Calculated properties

Crystal	Space group	System	Method	Result	expt.
beta-BeO	-	biaxially strained by +0.5% in the (001) plane	GW (G0W0@PBEsol)	calculated E<sub>g</sub>^dir 9.884 eV	unstrained BeO (P63mc): band gap 10.5 eV
tetragonal SnGe<sub>2</sub>SiSe<sub>8</sub>	P-4, tetragonal	biaxially strained by -1% in the (100) plane	hybrid DFT (HSE06)	calculated E<sub>g</sub>^dir 2.696 eV; strain energy 0.965 meV/atom; average in-plane stress (tensile positive) -0.485 GPa	-
monoclinic CaClI	C2/m, monoclinic	-	HSE06+D3(BJ)	calculated E<sub>g</sub>^dir 5.307 eV	-
tetragonal Ba<sub>2</sub>CdN<sub>2</sub>	I4/mmm, tetragonal	uniaxially strained by +0.5% along [110]	GLLB-SC	calculated E<sub>g</sub>^dir 1.613 eV	-
B6PBi3Sb2	P3m1	-	hybrid DFT (HSE06)	calculated E<sub>g</sub>^dir 0.462 eV	-
BaZrGeO5	C2/c	-	N12-SX	calculated E<sub>g</sub>^dir 5.558 eV; median photon energy hν for optical transitions 11.36 eV	-
monoclinic Ge<sub>3</sub>Si<sub>3</sub>N<sub>8</sub>	C2, monoclinic	in the Sn<sub>3</sub>Si<sub>3</sub>N<sub>8</sub> lattice	evGW@r2SCAN	calculated E<sub>g</sub>^dir 3.435 eV	-
tetragonal CClN	I4mm, tetragonal	P = 2 GPa	DD-PBE0	calculated E<sub>g</sub>^dir 8.592 eV; median photon energy hν for optical transitions 12.89 eV	-
monoclinic PbSnO<sub>3</sub>	C2/m, monoclinic	biaxially strained by -0.75% in the (001) plane	revPBE0	calculated E<sub>g</sub>^dir 3.839 eV	unstrained PbSnO3 (Fd-3m): band gap 2.8 eV (powder, UV-vis diffuse reflectance)
orthorhombic BaSi2	Pnma	+1.2% biaxial strain in the (100) plane	evGW@r2SCAN	calculated E<sub>g</sub>^dir 1.634 eV	BaSi2 (Pnma): smallest direct gap 1.39 eV (film, 500 nm, 295 K, direct absorption edge from photocurrent spectrum)
tetragonal PbZnSe<sub>2</sub>	I-42d, tetragonal	-	DFT (r2SCAN)	calculated E<sub>g</sub>^dir 1.439 eV	-
monoclinic Al<sub>7</sub>P<sub>6</sub>Sb	Cm, monoclinic	under uniaxial strain of +1.5% in the [010] direction, other dimensions fixed	GLLB-SC	calculated E<sub>g</sub>^dir 1.454 eV	-
4H-SiC	-	+3% shear deformation between [1-100] and [11-20]	evGW@r2SCAN	calculated E<sub>g</sub>^dir 4.584 eV	unstrained SiC (3C, F-43m): smallest direct gap 6.0 eV (298 K)
monoclinic Mg<sub>2</sub>SbN<sub>3</sub>	C2/c, monoclinic	-	hybrid DFT (HSE06)	calculated E<sub>g</sub>^dir 2.707 eV	-
tetragonal Ba<sub>5</sub>Hf<sub>4</sub>O<sub>13</sub>	I4/mmm, tetragonal	uniaxially strained by -1% along [001]	hybrid DFT (HSE06)	calculated E<sub>g</sub>^dir 5.276 eV	-
ZnHfO3	R3c	-	DFT (r2SCAN)	calculated E<sub>g</sub>^dir 4.259 eV	-